Calculations on K3SmGa3B12S12I (#182) with DFT (PBEsol) yield a formation energy of -0.82 eV per atom.

Calculations on cubic Rb2SnBr6 with hybrid DFT (HSE06) yield a formation energy of -1.32 eV per atom.

With rVV10, we obtain for Ni3Ti-type ZrPd3 a formation energy of -0.81 eV per atom. Experimentally, it has a formation enthalpy of -338 kJ/mol.

With HSE06+D3, we obtain for PbCl2-type ThS2 (Pnma) a formation energy of -2.34 eV per atom. In the lab, it shows a formation enthalpy of -627 kJ/mol (orthorhombic).

Calculations on TbB2 (#191) with MS2 yield a formation energy of -0.56 eV per atom.

With BEEF-vdW, we obtain for B2 ScAl (Pm-3m) a formation energy of -0.45 eV per atom.

With r²SCANh, we obtain for spinel MgCr2O4 a formation energy of -2.71 eV per atom. In experiments on MgCr2O4 (Fd-3m), the formation enthalpy is -1782.7 kJ/mol (298 K).

With revTPSS, we obtain for NaNO2 (Imm2) a formation energy of -0.85 eV per atom. In experiments on it, the formation enthalpy is -358.7 kJ/mol (298 K).

Calculations on Rb2In2(Te4O10)(TeO3)2 (#2) with revTPSS yield a formation energy of -1.30 eV per atom.

Calculations on CsBi4Te6 (#12) with PBE0 yield a formation energy of -0.42 eV per atom.

With BEEF-vdW, we obtain for β-BeI2 a formation energy of -0.55 eV per atom. Measurements on BeI2 (phase not stated) find a formation enthalpy of -188.7 kJ/mol (298 K).

Calculations on UN (#225) with optB86b-vdW yield a formation energy of -1.48 eV per atom. As measured, it has a formation enthalpy of -294.6 kJ/mol, or -1.527 eV/atom (298 K).

With revPBE, we obtain for β-NbPt3 a formation energy of -0.67 eV per atom.

With vdW-DF-cx, we obtain for orthorhombic IrSi a formation energy of -0.68 eV per atom. As measured, it has a formation enthalpy of -133.89 kJ/mol.

With MS2, we obtain for ZnBr2 (I41/acd) a formation energy of -0.87 eV per atom. In experiments on it, the formation enthalpy is -1.132 eV/atom (298 K).

With r²SCAN, corrected for spin-orbit coupling, we obtain for AsSeI (#14) a formation energy of -0.18 eV per atom.

Calculations on CdI2-type TiCl2 (P-3m1) with optB86b-vdW yield a formation energy of -1.66 eV per atom. In the lab, TiCl2 (P-3m1) shows a formation enthalpy of -513.8 kJ/mol (298 K).

Calculations on MAX-phase Ti2AlN with DFT (r2SCAN) yield a formation energy of -1.29 eV per atom.

Calculations on α-TiPt with DFT (r2SCAN) yield a formation energy of -1.00 eV per atom.

With vdW-DF2, we obtain for half-Heusler TiCoSb a formation energy of -0.48 eV per atom.

Calculations on NdVO4 (I41/amd) with HSEsol yield a formation energy of -3.17 eV per atom.

With r²SCAN+rVV10, we obtain for zircon-type ScPO4 (I41/amd) a formation energy of -3.23 eV per atom.

Calculations on Lu5In3 (P63/mcm) with PET-OMat (a learned potential that was trained on PBE), at its own relaxed structure and not DFT's yield a formation energy of -0.34 eV per atom.

With revTPSS, we obtain for 211 MAX phase Ti2AlC a formation energy of -0.77 eV per atom.